Calculated properties

compound & space group & functional & result & lab value \\
\hline
Sr2MnAlS5 (strontium manganese aluminum sulfide) & #1 & r²SCAN & pressure coefficient of the band gap dE_g/dP -32.4 meV/GPa; calculated V(dE_g/dV) 1.56 eV; calculated slope of the minimum direct gap vs. ln(V/V0) 0.98 eV; relative change in magnetic moment per unit volumetric strain, (dM/M)/(dV/V) 0.20; bulk modulus B 48.1 GPa & - \\
CaCuScS3 (calcium copper scandium sulfide) & #63 & r²SCAN & pressure coefficient of the band gap dE_g/dP -8.0 meV/GPa; calculated V(dE_g/dV) 0.54 eV; calculated slope of the minimum direct gap vs. ln(V/V0) -0.40 eV; bulk modulus B 67.3 GPa & - \\
AgCrF4 & P21/c & r2SCAN+U & pressure coefficient of the band gap dE_g/dP 19.8 meV/GPa; calculated V(dE_g/dV) -1.06 eV; calculated slope of the minimum direct gap vs. ln(V/V0) -1.15 eV; relative change in magnetic moment per unit volumetric strain, (dM/M)/(dV/V) 0.02; bulk modulus B 53.5 GPa & - \\
C3H5CuIN3S & #14 & r2SCAN+rVV10 & pressure coefficient of the band gap dE_g/dP -45.2 meV/GPa; calculated V(dE_g/dV) 0.66 eV; calculated slope of the minimum direct gap vs. ln(V/V0) 0.66 eV; bulk modulus B 14.5 GPa & - \\
F5 Sb1 V1 & #15 & r2SCAN+U & pressure coefficient of the band gap dE_g/dP -4.5 meV/GPa; calculated V(dE_g/dV) 0.15 eV; calculated slope of the minimum direct gap vs. ln(V/V0) 0.16 eV; relative change in magnetic moment per unit volumetric strain, (dM/M)/(dV/V) 0.04; bulk modulus B 33.0 GPa & - \\
CsBC3ClF9 & P213 & r²SCAN & pressure coefficient of the band gap dE_g/dP 107 meV/GPa; calculated V(dE_g/dV) -1.01 eV; calculated slope of the minimum direct gap vs. ln(V/V0) -1.12 eV; bulk modulus B 9.4 GPa & - \\
LiSrWF8 (lithium strontium tungsten fluoride) & #82 & r2SCAN+U & pressure coefficient of the band gap dE_g/dP 3.9 meV/GPa; calculated V(dE_g/dV) -0.20 eV; calculated slope of the minimum direct gap vs. ln(V/V0) -0.20 eV; relative change in magnetic moment per unit volumetric strain, (dM/M)/(dV/V) 0.03; bulk modulus B 52.1 GPa & - \\
CaMnO2 & R-3m & r2SCAN+U & pressure coefficient of the band gap dE_g/dP 25.8 meV/GPa; calculated V(dE_g/dV) -3.52 eV; calculated slope of the minimum direct gap vs. ln(V/V0) -3.43 eV; relative change in magnetic moment per unit volumetric strain, (dM/M)/(dV/V) 0.08; bulk modulus B 136 GPa & - \\
MoF3 & R-3c & r2SCAN+U & pressure coefficient of the band gap dE_g/dP -7.2 meV/GPa; calculated V(dE_g/dV) 0.16 eV; calculated slope of the minimum direct gap vs. ln(V/V0) -0.66 eV; relative change in magnetic moment per unit volumetric strain, (dM/M)/(dV/V) -0.01; bulk modulus B 22.4 GPa & - \\
B2 F8 Pd1 & #12 & r2SCAN+rVV10 & pressure coefficient of the band gap dE_g/dP -23.8 meV/GPa; calculated V(dE_g/dV) 0.37 eV; calculated slope of the minimum direct gap vs. ln(V/V0) 0.09 eV; relative change in magnetic moment per unit volumetric strain, (dM/M)/(dV/V) 0.03; bulk modulus B 15.4 GPa & - \\
BaSrMgP2 (barium strontium magnesium phosphide) & #36 & r2SCAN+rVV10 & pressure coefficient of the band gap dE_g/dP -23.8 meV/GPa; calculated V(dE_g/dV) 0.97 eV; calculated slope of the minimum direct gap vs. ln(V/V0) 0.35 eV; bulk modulus B 40.7 GPa & - \\
O6 Sb1 Sn1 V1 & #163 & r2SCAN+U & pressure coefficient of the band gap dE_g/dP 32.1 meV/GPa; calculated V(dE_g/dV) -6.53 eV; calculated slope of the minimum direct gap vs. ln(V/V0) -6.54 eV; relative change in magnetic moment per unit volumetric strain, (dM/M)/(dV/V) 0.09; bulk modulus B 203 GPa & - \\
inverse spinel Zn2SnO4 & Imma & r²SCAN & pressure coefficient of the band gap dE_g/dP 23.1 meV/GPa; calculated V(dE_g/dV) -3.75 eV; calculated slope of the minimum direct gap vs. ln(V/V0) -3.75 eV; bulk modulus B 162 GPa & Zn2SnO4 (inverse cubic spinel, Fd-3m): bulk modulus = 150 GPa (300 K, high-pressure synchrotron powder XRD) \\
Cs1 Mo1 O8 P2 & #14 & r2SCAN+U & pressure coefficient of the band gap dE_g/dP 17.1 meV/GPa; calculated V(dE_g/dV) -0.64 eV; calculated slope of the minimum direct gap vs. ln(V/V0) -0.57 eV; relative change in magnetic moment per unit volumetric strain, (dM/M)/(dV/V) 0.04; bulk modulus B 37.1 GPa & - \\
Cu1 Ge2 Ni1 O6 & #15 & r2SCAN+U & pressure coefficient of the band gap dE_g/dP -10.9 meV/GPa; calculated V(dE_g/dV) 1.22 eV; calculated slope of the minimum direct gap vs. ln(V/V0) 1.20 eV; relative change in magnetic moment per unit volumetric strain, (dM/M)/(dV/V) 0.00; bulk modulus B 112 GPa & - \\
C16H13N3 & #2 & r2SCAN+rVV10 & pressure coefficient of the band gap dE_g/dP -65.8 meV/GPa; calculated V(dE_g/dV) 0.80 eV; calculated slope of the minimum direct gap vs. ln(V/V0) 0.73 eV; bulk modulus B 12.1 GPa & - \\